{"formula": "triclinic GaCl₃", "sg": "P-1, triclinic", "case": "at a pressure of 2 GPa", "xc": "HSE06+D3", "volume per atom [Å^3/atom]": 24.6, "observed": "GaCl3 (C2/m) at ambient pressure: volume 29.31 Å³/atom (diffraction)"}
{"formula": "Ta2CrZn", "sg": "P4/mmm", "xc": "MACE-MPA-0 (machine-learned potential)", "formation energy [eV/atom]": 0.03}
{"formula": "C11b Cr₂Al", "sg": "I4/mmm, tetragonal", "case": "ε_[001] = +0.5%, uniaxial", "xc": "HSE06", "calculated energy gap [eV]": 0.00}
{"formula": "trigonal InSbSe₂Te", "sg": "P3m1, trigonal", "xc": "rev-vdW-DF2", "volume per atom [Å^3/atom]": 28.3}
{"formula": "rhombohedral Co₂CrGaO₆", "sg": "R3, rhombohedral", "case": "biaxial ε∥ = -1.6%, (0001) plane", "xc": "PBEsol+SOC", "net spin moment [Bohr magnetons per atom]": 0.30}
{"formula": "rhombohedral ZrTeHI", "sg": "R3m, rhombohedral", "xc": "HSE06+D3(BJ)", "volume per atom [Å^3/atom]": 21.1}
{"formula": "rhombohedral NaBe₄As₃", "sg": "R-3m, rhombohedral", "xc": "GGA-PBEsol", "calculated direct gap Eg,dir [eV]": 1.376}
{"formula": "In2O3", "sg": "C2/m", "case": "at 2 GPa", "xc": "PET-OMAD-S (machine-learned potential)", "volume per atom [Å^3/atom]": 12.1, "observed": "In2O3 (R-3c) at ambient pressure: volume 12.61 Å³/atom (diffraction)"}
{"formula": "ScZrSnN", "sg": "P-6m2", "xc": "r²SCAN", "volume per atom [Å^3/atom]": 17.1}
{"formula": "monoclinic TiNbW₂C₃", "sg": "Cm, monoclinic", "xc": "mBEEF", "density of states within about 0.2 eV of the Fermi energy [states/eV per atom]": 0.281}
{"formula": "monoclinic Co₂BiAsS₂", "sg": "P2₁, monoclinic", "xc": "GGA-PBEsol", "lowest optical phonon frequency at Γ (imaginary shown as negative) [cm⁻¹]": 96.22}
{"formula": "cubic In₂CaGe", "sg": "Fm-3m, cubic", "xc": "r²SCAN", "density of states within about 0.2 eV of the Fermi energy [states/eV per atom]": 0.329, "average Fermi velocity [10⁵ m/s]": 10.15}
{"formula": "tetragonal Pb₂NiO₃F", "sg": "P4/nmm, tetragonal", "xc": "optB86b-vdW", "net spin moment [Bohr magnetons per atom]": 0.03}
{"formula": "tetragonal Ti₅CoZn₄", "sg": "P4/mmm, tetragonal", "xc": "HSE06", "density of states within about 0.2 eV of the Fermi energy [states/eV per atom]": 0.408}
{"formula": "tetragonal KYNb₂O₆", "sg": "I-42m, tetragonal", "case": "cell parameters taken from KLaNb₂O₆", "xc": "LAK", "density of states within about 0.2 eV of the Fermi energy [states/eV per atom]": 0.425}
{"formula": "hexagonal HfPd₆Ge₆", "sg": "P6/mmm, hexagonal", "xc": "GGA-PBEsol", "volume per atom [Å^3/atom]": 15.9}
{"formula": "trigonal Ge₃Si₈C", "sg": "P3m1, trigonal", "xc": "r²SCAN", "formation energy [eV/atom]": 0.21}
{"formula": "CrMnO3", "sg": "Pna21", "xc": "r²SCAN", "net spin moment [Bohr magnetons per atom]": 1.40}
{"formula": "trigonal SrCa₃Au₄", "sg": "P3m1, trigonal", "xc": "PET-OMat-S (machine-learned potential)", "remark": "without LO-TO splitting", "ω_max(Γ) [cm⁻¹]": 205}
{"formula": "orthorhombic Hf₄InGe", "sg": "Cmmm, orthorhombic", "xc": "HSE06", "calculated energy gap [eV]": 0.00}
{"formula": "rhombohedral Zn₄Be₃S₆Se", "sg": "R3m, rhombohedral", "xc": "GGA-PBEsol", "formation energy [eV/atom]": -0.86}
{"formula": "La3Si2C2", "sg": "I4/mmm", "xc": "r²SCAN", "lowest optical phonon frequency at Γ (imaginary shown as negative) [cm⁻¹]": 23.14}
{"formula": "HfTi2PdNi3P4", "sg": "Pm", "xc": "r²SCAN", "volume per atom [Å^3/atom]": 14.2}
{"formula": "orthorhombic Yb₃Ag₂HgGe₃", "sg": "Amm2, orthorhombic", "xc": "r²SCAN", "calculated energy gap [eV]": 0.00}